- 3R-WS2 in R3m, +1.5% biaxial strain in the (0001) plane: r2SCAN+D3(BJ) calculated lowest direct band-gap energy E_dir 1.761 eV [measured: unstrained WS2 (3R, R3m): smallest direct gap 2.06 eV (77 K, A exciton transition energy, exciton binding not added)]
- corundum-type indium(III) oxide in R-3c, (11-20)-plane biaxial strain: +1.5%, cell clamped out of plane: DFT-PBEsol calculated lowest direct band-gap energy E_dir 0.976 eV [measured: unstrained In2O3 (cubic bixbyite, Ia-3): band gap 2.9 eV]
- Mg3O4Zn in C2/m: mTASK calculated lowest direct band-gap energy E_dir 5.838 eV
- BLiSe2 in I-42d, 3 GPa: r2SCAN+D3(BJ) calculated lowest direct band-gap energy E_dir 2.136 eV